DFT results

We ran DFT (PBEsol) on indium sulfide (In2S3) (Cc) and found that its volume per atom is 25.4 Å³ per atom. When In2S3 (R-3c) is measured, the volume is 21.83 Å³/atom (diffraction).
When Cu2GeSSe2 (Cm) is calculated with r2SCAN meta-GGA, the volume per atom is 20.4 Å³ per atom.
When Be2SnSiAs4 (I-4) is calculated with r2SCAN meta-GGA, the volume per atom is 20.6 Å³ per atom.
We ran r2SCAN meta-GGA on La5RuSn2 (Pbam) and found that its volume per atom is 31.9 Å³ per atom.
When Ti2WMoC4 (C2/m) is calculated with DFT (PBEsol), the volume per atom is 10.0 Å³ per atom.
We ran DFT (PBEsol) on NbMnAs (P-62m) (remark: not the ground state) and found that its volume per atom is 14.1 Å³ per atom.
We ran PET-OMat-S (machine-learned potential) on Co2Pt2Ni4SiGe3 (I4mm) and found that its volume per atom is 12.9 Å³ per atom.
When Ba2CPNBr2 (Cm) is calculated with DFT (PBEsol), the volume per atom is 29.3 Å³ per atom.